Simulation summary

When L21-AlNi₂Ti is calculated with r2SCAN meta-GGA, the density of states within about 0.2 eV of the Fermi energy is 0.780 states/eV per atom and the mean carrier speed at the Fermi energy is 3.366 10⁵ m/s.
When Y2NiZnO6 in R-3 is calculated with MACE-MPA-0 (machine-learned potential), the bulk modulus B_0 is 153 GPa.
When Mo₂HfSi₃C₆ in P3m1 is calculated with OFR2 (remark: doubtful: it includes the strain energy of another functional's geometry), the heat of formation is 0.0 eV/atom.
We ran rVV10 on VHgS₂ in Pmc2₁ (antiferromagnetic order between adjacent (100) planes) and found that its density of states within about 0.4 eV of the Fermi energy is 0.456 states/eV per atom, its largest on-site spin moment is 0.567 μB and its energy relative to the ferromagnetically initialized configuration is -2.22 meV per V atom.
We ran HSE06@PBE on ordered GaP₀.₆As₀.₄ in C2 and found that its calculated minimum direct energy gap is 2.084 eV. In experiments on GaP0.6As0.4 (alloy, F-43m), the smallest direct gap is 2.16 eV (polycrystal, 1e+17 carriers per cm³, 300 K, electroreflectance).
We ran DFT (PBEsol) on Cd2OTe in I-42d and found that its density of states within about 0.2 eV of the Fermi energy is 0.137 states/eV per atom.
We ran r2SCAN meta-GGA on CuZnS2O8 in C2/m (+1.5% biaxial strain in the (001) plane) and found that its volume is 11 Å³/atom.
When stannite-type CCdTS (uniaxial strain ∥ [100]: +1%) is calculated with r2SCAN+D3(BJ), the calculated minimum direct energy gap is 0.343 eV. Experiment gives unstrained Cu2CdSnS4 (tetragonal, I-42m) a band gap of 1.4 eV.
When CoRuSi in P4/nmm is calculated with DFT (PBEsol), the volume is 12 Å³/atom.
When Mn3AgAl4 in Pmmm (on the lattice of Mn3CuAl4) is calculated with DFT (PBEsol), the density of states within about 0.2 eV of the Fermi energy is 0.828 states/eV per atom, the spin polarization near the Fermi level is -60.66 % and the largest on-site spin moment is 1.587 μB.
We ran TM on potassium cyanide in R3m (pressurized to 10 GPa) and found that its electron band mass is 0.71 mₑ.
When Co₂Fe₃ in P-3m1 (biaxial ε_∥ = -3%, (0001) plane) is calculated with PET-OMat-S (machine-learned potential), the volume is 12 Å³/atom.
When nitrogen in R-3c (+3.6% shear, axes [1-100] and [11-20]) is calculated with r2SCAN+D4, the calculated E_gap is 7.7 eV. Experimentally, N2 (Pa-3) has an optical gap of 8.5 eV (film, 6 K, VUV absorption).
We ran r2SCAN meta-GGA on NbBaB₄ in P6/mmm and found that its heat of formation is -0.3 eV/atom.
We ran DFT-LDA on AlTlCs₂Cl₆ in Fm-3m and found that its heat of formation is -1.8 eV/atom.
We ran PBEsol+D3(BJ) on Zn₂BeSeTe₂ in P3m1 and found that its harmonic average of the effective mass of holes over crystal directions is 0.240 mₑ.
We ran HSE06 hybrid DFT on CuPd₃Fe in Cmcm and found that its volume is 14 Å³/atom.
When HfWCSi in R3m is calculated with DFT-LDA, the mean carrier speed at the Fermi energy is 3.541 10⁵ m/s.
We ran r2SCAN meta-GGA on ZnCu₂GeS₃Te in P1 (P1 site ordering, fraction of unlike pairs = 42%) and found that its ΔE relative to the Cm configuration is 6.880 meV per atom.
We ran DSH on KGeO2H in Cmcm and found that its calculated E_gap is 5.5 eV.
When Fe₄Co₈Si₃Ge in Pm-3m is calculated with optB88-vdW+SOC, the calculated E_gap is 0.0 eV.
When RuCaSr₂O₆ in I4/m (biaxial ε_∥ = -2.4%, (001) plane) is calculated with HSE06 hybrid DFT (remark: doubtful), the calculated E_gap is 0.7 eV.
When Mn3MoO6 in R-3 is calculated with r2SCAN+rVV10, the onset of the high-absorption region (α ≥ 10/μm) is 0.588 eV, the optical reflectivity at a wavelength of 589 nm is 10.36 %, the index of refraction at 589 nm is 1.652, the imaginary part of the refractive index at 589 nm is 0.582, the index of refraction at 193 nm is 2.135 and the imaginary part of the refractive index at 193 nm is 1.153.
We ran r2SCAN meta-GGA on SiN2 in Pa-3 (+2.4% biaxial strain in the (001) plane) and found that its strain energy is 20.26 meV per atom and its average in-plane stress (tensile positive) is 18.05 GPa.
When Zn₂SnCdTe₄ in Fmm2 is calculated with r2SCAN meta-GGA (remark: doubtful: it includes the strain energy of another functional's geometry), the ΔE relative to the I-4 configuration is 15.95 meV per atom.
We ran DFT (PBEsol) on HfZr2VN4 in C2 (no spin) and found that its volume is 11 Å³/atom.
When ordered PbS₀.₄Te₀.₆ in R-3m is calculated with PET-OMAD-S (machine-learned potential), the heat of formation is -0.4 eV/atom.
When NbAlRu in Pmma is calculated with PET-OMAD-S (machine-learned potential), the heat of formation is -0.3 eV/atom.
When HgTlF₃ in Pm-3m is calculated with r2SCAN meta-GGA, the electron band mass is 0.63 mₑ.
When NbVI6 in P-31m is calculated with LAK, the largest on-site spin moment is 2.479 μB.
When Ag₅Pt₃ in P4/mmm is calculated with HSE06 hybrid DFT (remark: doubtful: it includes the strain energy of another functional's geometry), the heat of formation is 0.0 eV/atom.
We ran HSE06 hybrid DFT on AuCu3-type Sn₃Y and found that its volume is 26 Å³/atom.